DFT results

Within GGA-PBEsol, NbSb2O3 in P4/mmm, #123 (remark: doubtful: the cell and its end members may not have kept one structure) is found to have an energy of mixing from NbO and SbO in the Pm-3m structure of 187.6 meV/atom. Within PET-OMAD-S (machine-learned potential), a neutral native Pt interstitial (Pt_i) in Al3Pt2 in P-3m1, #164 (30-atom cell, Al-rich) is found to have a formation energy of 2.17 eV. Within PBE+D3(BJ), a neutral Nb vacancy in 1T-NbS2 in P-3m1 (under +1% of biaxial strain in the (0001) plane, 27-atom cell) is found to have a mean outward shift of the defect site's first shell of neighbours of -0.026 Å and a largest shift of a host atom of 0.118 Å. Within GGA-PBE, the NiAs-type CrSb (11-20) surface (8.0 Å film) is found to have a density of states within about 0.4 eV of the Fermi level of 0.609 states/eV per atom, a spin polarisation near the Fermi level of 43.70 % and a largest spin moment on one atom of 3.236 μB. In experiments on In2MgS4 (Fd-3m), the volume is 21.80 Å³/atom (diffraction). Within PBEsol+D3(BJ), In2MgS4 in Fd-3m, #227 is found to have a volume of 21.6 Å³ per atom. Within GGA-PBE, a substitutional Cu impurity at the Ir site (CuIr) in AlIr2Si2 in P-3m1, #164 (8.33% Cu) is found to have a density of states within about 0.4 eV of the Fermi level of 0.178 states/eV per atom. the Ni2ScSi2 (100) surface in I4/mmm, #139 (3.8 Å film) was studied in GGA-PBE, where its mean distance to the nearest neighbour equals 2.308 Å, its distance between the film's outermost nuclei equals 2.435 Å and its shortest distance between two atoms equals 2.233 Å. The (111) surface of antifluorite Li2S in Fm-3m (13.1 Å film) was studied in GGA-PBEsol, where its ionization potential equals 4.59 eV. LiFeP in P4/nmm was studied in WC, where its density of states within about 0.2 eV of the Fermi level equals 0.512 states/eV per atom. Within GGA-PBEsol, the ordered Cd0.5Zn0.5Te (11-20) surface in P3m1, #156 (4.4 Å film) is found to have a surface energy of 0.22 J/m². A (11-20) thin film of AlBN2 (about 8 Å thick ({110} on the underlying cubic axes)) was studied in PBEsol0, where its ionization potential equals 6.21 eV. the Al2GaIn2As5 (010) surface in Cm, #8 (6.2 Å film) was studied in GGA-PBEsol, where its electron affinity equals 4.87 eV. A substitutional Sn impurity at the vanadium site (Sn_V) in VNa3O4 in I-42m, #121 (1 in 4) was studied in r²SCAN+D3(BJ)-ATM, where its substitution energy equals 7.26 eV. CoFeB in Pbcm, #57 was studied in MACE-MPA-0 (machine-learned potential), where its volume equals 8.8 Å³ per atom. Ta substituting for W (next to 3 S and 3 Se) in WMoSSe3 in P3m1 (1 in 6) was studied in GGA-PBE (remark: doubtful), where its net spin moment of the cell equals 0.000 μB and its largest spin moment on one atom equals 0.000 μB. A substitutional Zn impurity at the In site (ZnIn) (site 3 of 3) in In3ScO6 in R3, #146 (1 in 12) was studied in DFT-LDA, where its lattice constant a equals 5.396 Å, its lattice constant c equals 14.32 Å, its mean distance from the doped site to its 6 nearest neighbours equals 2.109 Å and its change in volume per atom equals -1.064 %.